First-principles data

CdMgS2 in I-42d by MN15 => computed minimum direct band gap 4.483 eV
YCrNi4 in F-43m by PBEsol+DMFT => maximum long-time d-shell magnetic moment in the paramagnetic phase 4.358 μB, max. instantaneous d moment 4.440 μB
rhombohedral Al7P2BiSb4 in No. 160 by r²SCAN => formation energy from the elements -0.28 eV/atom
trigonal GaAgP2Se6 in No. 163, (0001) biaxial strain, ε = -1% by rev-vdW-DF2 => volume per atom 23.3 Å³ per atom [measured: unstrained GaAgP2Se6 (P-31c): volume = 23.44 Å³/atom (diffraction)]
triclinic C16H15 in No. 2 by r2SCAN+D3(BJ) (remark: without LO-TO splitting) => ω_max(Γ) 3170 cm^-1
tetragonal Hg4SSeTe2 in No. 82, (100) biaxial strain, ε = +0.8% by r²SCAN => energy difference ΔE with respect to the unstrained lattice 0.446 meV per atom, average in-plane stress (σxx + σyy)/2 (tensile > 0) 0.289 GPa
CuFeS2 in I-4 by optB88-vdW => net spin moment 0.00 μB per atom
Mg2Cd3SeTe4 in I4mm by GGA-PBEsol => volume per atom 25.7 Å³ per atom
hexagonal Hg3S2Se in No. 186, at the lattice parameters of Cd3S2Se by HSE => computed minimum direct band gap 0.171 eV
tetragonal CrCs4Se4 in No. 121 by HSE03 => net spin moment 0.22 μB per atom
orthorhombic ordered Ta0.75Nb0.25N in No. 44 by PET-OMat-S (machine-learned potential) => volume per atom 11.0 Å³ per atom
CrCoPt6 in P4mm by GGA-PBEsol => a 3.849 angstrom, unit-cell edge length c 7.682 angstrom, mass per unit volume 18.69 g/cc, average nearest-neighbor distance 2.707 angstrom